Compound; Symmetry; System; measured; Method; Remark; Ionization energy [eV]
SnBiSbTe4; R3m; sheet, 2 layers; -; DFT (LDA); -; 5.05
B1 silver chloride; -; (001) face, 8.2 Å thin film; AgCl (Fm-3m): ionisation energy 6 eV (photoemission threshold); DFT (r2SCAN); -; 5.68
ordered SrSe0.5S0.5; P4/mmm; (110) face, 15.5 Å thin film; -; DFT (LDA); -; 4.36
GaAl2Sb3; P3m1; (11-20) face, 4.3 Å thin film; -; DFT-PBEsol; -; 5.04
Pb2SnTiO6; I4/m; (100) surface, 8.5 Å film; -; DFT-PBE; -; 5.84
ordered SnS1.5Te0.5; Imm2; (110) face, 10.9 Å thin film; -; revPBE+D3(BJ); -; 5.46
HfTiO4; C2/m; (001) surface, 21.6 Å film; -; DFT (r2SCAN); -; 6.46
antifluorite potassium oxide; -; (110) face, 6.7 Å thin film; -; DFT (r2SCAN); -; 2.56
beta-Ag2Te; P21/c; (010) surface, 6.6 Å film; -; DFT (r2SCAN); -; 4.99
delta-GaSe; P63mc; sheet, 4 layers; GaSe (P-6m2): ionisation energy 5.4 eV (ultraviolet photoemission in ultrahigh vacuum); SCAN; doubtful; 5.49
HfO2; P42/nmc; (100) surface, 9.0 Å film; -; WC; -; 4.99
orthorhombic Sb2Se3; Pnma; sheet, 2 layers; Sb2Se3 (orthorhombic, Pbnm setting, Pnma): ionisation energy 5.13 eV ((100) face, XPS valence band edge and secondary electron cut-off); PBE0@PBE; -; 5.65